At the Stillinger-Weber (force field) level, HgSSe3Zn3 (Cm) shows a mean atomic volume of 23.3 Å³/atom.
At the GFN1-xTB (tight binding) level, Rh7Sn (Fm-3m) shows a mean atomic volume of 14.0 Å³/atom.
According to PET-OMat-S (machine-learned potential), PdSb3Ta2 (P-4m2) has a mean atomic volume of 20.7 Å³/atom.
Measurements on CuInS2 (I-42d) find a volume of 21.04 Å³/atom (diffraction). At the r2SCAN level, CuInS2 (Aem2) shows a mean atomic volume of 21.3 Å³/atom.
According to rev-vdW-DF2, Hf2S7SeZr2 (P3m1) (+1% uniaxial strain along [0001]) has a mean atomic volume of 22.7 Å³/atom.
In experiments on CoNb4P (P4/mcc), the volume is 15.58 Å³/atom (diffraction). According to PET-OMat-S (machine-learned potential), CoNb4P (P4/mcc) has a mean atomic volume of 15.9 Å³/atom.
According to SevenNet-l3i5 (machine-learned potential), MnAgCu2 (R-3m) (at 5 GPa) has a mean atomic volume of 13.6 Å³/atom.
At the PET-OMAD-S (machine-learned potential) level, AlCuHg2Se4 (Cm) shows a mean atomic volume of 24.7 Å³/atom.